Computed values

[DFT (PBE)] MgZn2O3 [Cm], +0.8% uniaxial strain along [100] (remark: doubtful: the differences between the cells may be largely numerical noise or rounding): average electron effective mass = 0.23 m₀
[DFT (PBE)] Na3SeS2 [P4/mmm]: E_form = -0.60 eV atom⁻¹
[r2SCAN meta-GGA] Hg2GeSe4 [I-4]: volume = 27.2 Å³ per atom; vs experiment: volume 25.93 Å³/atom (diffraction)
[MACE-MPA-0+D3(BJ) (machine-learned potential)] ordered Hf0.25Zr0.75O2 [P-4m2], (001) in-plane biaxial strain of -3%: volume = 10.9 Å³ per atom
[DFT (PBE)] Sb2AlFeO6 [Pmm2], on the lattice of Sb2RuFeO6: largest atomic spin magnetic moment = 4.138 μB
[PET-OMat-S (machine-learned potential)] ZnCs4Cl6 [Im-3m], -1.5% strain applied along the [001] axis: volume = 43.2 Å³ per atom
[DFT-LDA] LuLi2Cl5 [I4/m]: volume = 21.3 Å³ per atom
[mBJ] Zn2SiO4 [I-42d], -1.5% biaxial strain in the (001) plane: direction-averaged hole mass mh (harmonic mean) = 3.640 m₀
[DFT (PBE)] InBP2 [P-4m2], +2% biaxial strain in the (001) plane: lowest optical phonon frequency at Γ (imaginary shown as negative) = 119.4 1/cm
[PBE+U] SnCoAs6O18 [P1]: volume = 16.8 Å³ per atom
[PBE+U] LiAgV2F8 [Cmcm]: volume = 11.4 Å³ per atom
[HSE06@PBE] SnO2 [C2221]: calculated band gap = 3.86 eV; vs experiment: SnO2 (P42/mnm): band gap 3.6 eV (bulk)